DFT results

When Ba1 H6 Ir1 Rb1 (P63mc, #186) is calculated with DFT-r2SCAN, the ΔE_f is -0.61 eV atom⁻¹. We ran DFT-PBEsol on Li3Ti2O5 (C2/m) and found that its ΔE_f is -2.72 eV atom⁻¹. We ran DFT-r2SCAN on Ca13Mg8Te7O42 (Cm) and found that its ΔE_f is -2.50 eV atom⁻¹. When Cl3 Ga5 Te6 (Pm, #6) is calculated with r2SCAN+rVV10, the ΔE_f is -0.65 eV atom⁻¹. We ran DFT-r2SCAN on H4 Rh1 Y1 (Cmcm, #63) and found that its ΔE_f is -0.59 eV atom⁻¹. We ran DFT-r2SCAN on Be4 Pd1 Zn1 (P63mc, #186) and found that its ΔE_f is -0.31 eV atom⁻¹. We ran r2SCAN+rVV10 on Tl2(BH4)Br (R3m) and found that its ΔE_f is -0.28 eV atom⁻¹. When Pb1 S2 Sr1 (P4/mmm, #123) is calculated with vdW-DF-cx, the ΔE_f is -1.45 eV atom⁻¹. We ran r2SCAN+rVV10 on Nb5 Ni4 P4 (I4/m, #87) and found that its ΔE_f is -0.95 eV atom⁻¹. We ran DFT-r2SCAN on In2 Li16 S7 (I4/mmm, #139) and found that its ΔE_f is -1.29 eV atom⁻¹. When Ge3Se2Br2 (P21) is calculated with r2SCAN+rVV10, the ΔE_f is -0.33 eV atom⁻¹. When Ag1 Bi1 Mg1 (F-43m, #216) is calculated with r2SCAN+rVV10, the ΔE_f is -0.13 eV atom⁻¹. When Ba3 F4 Hg1 Te2 (I-4m2, #119) is calculated with rev-vdW-DF2, the ΔE_f is -2.81 eV atom⁻¹. When Ba1 F1 Sb1 Se2 (P21/m, #11) is calculated with r2SCAN+rVV10, the ΔE_f is -1.92 eV atom⁻¹. Experimentally, Cs2O (R-3m) has a formation enthalpy of -345.9 kJ/mol, or -1.195 eV/atom (298 K, thermochemical tables). When cesium oxide (P-3m1, #164) is calculated with r2SCAN+rVV10, the ΔE_f is -1.19 eV atom⁻¹. When B2 Mo1 Re1 (I41md, #109) is calculated with DFT-r2SCAN, the ΔE_f is -0.30 eV atom⁻¹.